formula, space group, case, functional, remark, volume [A^3/atom], measured
Ti3C, Pnma, -, r2SCAN+rVV10, -, 13.3, -
Fe3Ni5, R-3m, at a pressure of 7.5 GPa, EAM (force field), -, 10.3, -
HfPt2Ni, I4/mmm, -, HISS, -, 15.0, -
Cd5Zn3Se6Te2, R3m, -, Stillinger-Weber (force field), -, 27.0, -
CaFeOTe, P2_1/m, under biaxial strain of -2% in the (001) plane, r2SCAN, -, 19.8, -
Ba2PbMoO6, I4/m, -, HSE06, -, 15.9, -
Ba2Pd4As3Sb, P-4m2, -, r2SCAN+SOC, -, 22.0, -
Y2Cu2Al, Cmmm, -, SevenNet-0 (machine-learned potential), -, 20.3, -
TaNbSn4, I422, -, HSE06, -, 22.1, -
MgZnAl4O8, F-43m, at a pressure of 8 GPa, MS1, -, 9.2, -
TiIrCo4, F-43m, -, PBEsol, -, 11.7, -
Y2CoNi4Si3, P-4m2, uniaxial [100] strain of -1%, SOGGA, -, 14.2, -
Hf4NiGaN2, P-6m2, -, PET-OMat-S (machine-learned potential), -, 15.0, -
SO3, P21/c, +3% biaxial strain in the (001) plane, PET-OMat-S+D3(BJ) (machine-learned potential), -, 14.1, unstrained SO3 (P21/c): volume 13.78 Å³/atom (diffraction)
GeS2 (germanium disulfide), P4_2/nmc, at a pressure of 4 GPa, rVV10, -, 20.7, GeS2 (I-42d) at ambient pressure: volume 22.88 Å³/atom (diffraction)
Y4PtAl3, Pmm2, under biaxial strain of -4.5% in the (010) plane, MACE-MPA-0 (machine-learned potential), -, 23.0, -
rock-salt uranium antimonide, -, -, PET-OMat-S (machine-learned potential), -, 30.1, volume 29.66 Å³/atom (diffraction)
Mg4Sn2STe5, P3m1, -, LDA, -, 26.2, -
CoFeBi2O8, Cmmm, at a pressure of 1.5 GPa, r2SCAN, -, 11.6, -
YIn2Ga2N5, Immm, -, r2SCAN, -, 11.8, -
GeSiC, Ima2, at a pressure of 4.5 GPa, PET-OMat-S (machine-learned potential), -, 13.4, -
IrGe2, Fm-3m, -, vdW-DF2, -, 19.7, -
LT-TiPtGe, -, -, MACE-MPA-0+D3(BJ) (machine-learned potential), -, 17.4, -
C6F15P, R-3, at a pressure of 3 GPa, rVV10, -, 10.9, "C6F15P (R-3) at ambient pressure: volume 12.85 Å³/atom (100 K, diffraction)"
Y3Ni2Ag3, P-62m, -1% biaxial strain in the (0001) plane, r2SCAN, -, 20.1, -
CoPtBr6, C2/m, alternating spin-up and spin-down (010) planes, r2SCAN+rVV10, -, 28.0, -
Sr4BiBr5, C2/m, -, PET-MAD-S 1.6 (machine-learned potential), -, 38.5, -
PtTe2 (platinum ditelluride), P6_3mc, -, r2SCAN+D3(BJ), -, 26.2, PtTe2 (P-3m1): volume 24.43 Å³/atom (diffraction)
VGeO4, Cmmm, -, PET-OMat-S (machine-learned potential), -, 10.0, -
Pb3In2O5Se, P4/mmm, -, PBEsol, -, 17.0, -
Pb4H6Cl10Si4, P-1, uniaxial [100] strain of -3.6%, r2SCAN+D3(BJ), -, 24.9, -
NpPd5Al2, I4/mmm, -, SevenNet-0 (machine-learned potential), not the ground state, 16.3, -